γ-TiFeH<sub>2</sub> (space group Cmmm) / r2SCAN / atomic volume 7.7 Å³/atom; vs experiment: TiFeH2 (P2/m): volume = 7.78 Å³/atom (diffraction)